{"compound": "MAX-phase V2GaC", "system": "Fe_{Ga}, on 1 of 8 sublattice sites", "method": "DFT (LDA)", "density of states within about 0.4 eV of the Fermi level [states/eV per atom]": 0.595, "spin polarisation near the Fermi level [%]": -1.16, "net spin moment of the cell [μB]": 1.963, "largest spin moment on one atom [μB]": 2.284}
{"compound": "(1 1 0) RhSbO4 surface", "space_group": "I41md", "system": "t_film = 11.6 Å", "method": "DFT-PBEsol", "ionization energy [eV]": 6.1}
{"compound": "SrHF", "space_group": "P4/nmm", "system": "(101) surface, 13.3 Å film", "method": "PBEsol+D3", "electron affinity [eV]": 1.8}
{"compound": "chalcopyrite CuGaTe2", "system": "Mo_{Cu}, on 1 of 16 sublattice sites", "method": "DFT (r2SCAN)", "substitution energy [eV]": 3.3}
{"compound": "(1 1 0) Ta5W4Al surface", "space_group": "P4/mmm", "system": "t_film = 4.6 Å", "method": "DFT-PBEsol", "density of states within about 0.2 eV of the Fermi level [states/eV per atom]": 1.214}
{"compound": "In2PBi", "space_group": "I-42d", "system": "As substituting for Bi, 1 in 8", "method": "r2SCAN+D3(BJ)-ATM", "substitution energy [eV]": -0.5}
{"compound": "Pd6InSb", "space_group": "P-6m2", "method": "DFT-PBEsol", "elastic constant C33 [GPa]": 282.3, "elastic constant C44 [GPa]": 29.12, "Poisson's ratio (Hill average)": 0.377, "longitudinal speed of sound in a polycrystal [km/s]": 4.554, "transverse speed of sound in a polycrystal [km/s]": 2.023, "elastic Debye temperature [K]": 271.5}
{"compound": "NbIr", "system": "thin film exposing the (001) face, thickness ≈ 10 Å, Hf substituted for the outermost Nb", "method": "vdW-DF", "computed band gap [eV]": 0.0}
{"compound": "LaPd2Zn2", "space_group": "Fmmm", "method": "hybrid DFT (HSE06)", "volume [Å³ per atom]": 20}
{"compound": "PdAl2", "space_group": "Fm-3m", "system": "Ru_{Pd}, on 1 of 16 sublattice sites", "method": "PET-MAD-S 1.6 (machine-learned potential)", "substitution energy [eV]": 0.7}
{"compound": "As2S5", "space_group": "Fdd2", "method": "DFT (LDA)", "computed widest gap near the Fermi level [eV]": 1.873, "computed gap between filled and empty levels [eV]": 1.873, "lab value": "As2S5 (amorphous): optical gap 2.2 eV (optical absorption edge)"}
{"compound": "Fe3Pt2Pd", "space_group": "P4/mmm", "method": "HISS", "computed band gap [eV]": 0.0}
{"compound": "Ta2MoSi2C5", "space_group": "P3m1", "system": "Al_{Si} (site 1 of 2), on 1 of 8 sublattice sites", "method": "hybrid DFT (HSE06)", "remark": "doubtful: it includes the strain energy of another functional's geometry", "substitution energy [eV]": -0.5}
{"compound": "Hg3CdSeSTe2", "space_group": "Pm", "method": "TM", "remark": "doubtful: it includes the strain energy of another functional's geometry", "formation energy [eV per atom]": -0.2}
{"compound": "NiB", "space_group": "Cmcm", "method": "SCAN", "density of states within about 0.4 eV of the Fermi level [states/eV per atom]": 0.293}
{"compound": "TaNb4Si3", "space_group": "I4/mcm", "system": "(101) surface, 9.0 Å film", "method": "DFT-PBEsol", "density of states within about 0.2 eV of the Fermi level [states/eV per atom]": 0.633}
{"compound": "beta-MoGe2", "method": "r2SCAN+SOC", "volume [Å³ per atom]": 15, "lab value": "MoGe2 (Pnma): volume 15.65 Å³/atom (diffraction)"}
{"compound": "Sr2ScNbO6", "space_group": "P21/c", "method": "hybrid DFT (HSE06)", "computed smallest direct gap [eV]": 4.661}
{"compound": "W4MnCr7Ge2Si2", "space_group": "Fmm2", "method": "DFT-PBEsol", "density of states within about 0.4 eV of the Fermi level [states/eV per atom]": 0.983, "spin polarisation near the Fermi level [%]": -10.78, "largest spin moment on one atom [μB]": 0.776, "energy of mixing from W2Mn4GeSi and W2Cr4GeSi in the P4/mmm structure [meV/atom]": 5.752}
{"compound": "BaMoWO6", "space_group": "P312", "method": "HSEsol", "magnetic moment [μB per atom]": 0.2}
{"compound": "RbSrCl3", "space_group": "Pnma", "method": "SOGGA", "computed band gap [eV]": 5.2}
{"compound": "Ba2AgPd3Zn4", "space_group": "C222", "method": "hybrid DFT (HSE06)", "remark": "doubtful: the cell and its end members may not have kept one structure", "energy of mixing from BaAg2Zn2 and BaPd2Zn2 in the I4/mmm structure [meV/atom]": 10.74}
{"compound": "MgCdTe2", "space_group": "P1", "system": "Ga_{Cd} (site 1 of 2), on 1 of 8 sublattice sites", "method": "DFT-PBEsol", "remark": "doubtful: the moment doesn't fit the electron count, so bands are partly filled on this k-mesh", "computed widest gap near the Fermi level [eV]": 1.107, "computed gap between filled and empty levels [eV]": 0.000}
{"compound": "In4Ga3Sb7", "space_group": "Imm2", "method": "hybrid DFT (HSE06)", "computed widest gap near the Fermi level [eV]": 0.333, "computed gap between filled and empty levels [eV]": 0.333}
{"compound": "V4AlSe8", "space_group": "F-43m", "method": "PET-OMat-S (machine-learned potential)", "remark": "without LO-TO splitting", "highest zone-center phonon [cm⁻¹]": 349}
{"compound": "B2 NiMn", "space_group": "Pm-3m", "method": "DFT (r2SCAN)", "density of states within about 0.4 eV of the Fermi level [states/eV per atom]": 0.516, "spin polarisation near the Fermi level [%]": -41.33, "largest spin moment on one atom [μB]": 3.770}
{"compound": "Mg4Rh2SnGe", "space_group": "P-6m2", "system": "(11-20) surface, 4.4 Å film", "method": "DFT (r2SCAN)", "mean distance to the nearest neighbour [Å]": 2.625, "distance between the film's outermost nuclei [Å]": 3.126, "shortest distance between two atoms [Å]": 2.328}
{"compound": "Zr4Ta2SiC4", "space_group": "C2/m", "method": "DFT-PBEsol", "computed band gap [eV]": 0.0}
{"compound": "(0 1 0) InGa4Sb5 surface", "space_group": "Imm2", "system": "t_film = 10.9 Å", "method": "PET-OMAD-S (machine-learned potential)", "surface energy [J/m²]": 0.5}
{"compound": "Sn3Si3C4Ge2", "space_group": "Cm", "system": "neutral Sn vacancy (next to 4 C), 36-atom cell", "method": "DFT (r2SCAN)", "density of states within about 0.4 eV of the Fermi level [states/eV per atom]": 0.255}
{"compound": "Si6GeSn5", "space_group": "Cm", "system": "neutral Si-on-Sn antisite (site 4 of 5), 36-atom cell, from the pure elements", "method": "DFT-PBEsol", "formation energy [eV]": -0.2}
{"compound": "Ga3B2P3Sb2", "space_group": "R3m", "system": "Al_{Ga} (next to 3 P), x_Al = 8.33%", "method": "r2SCAN+SOC", "remark": "doubtful: differences from other cells or methods may come from unequal k-meshes, smearings or other settings", "density of states within about 0.4 eV of the Fermi level [states/eV per atom]": 0.104}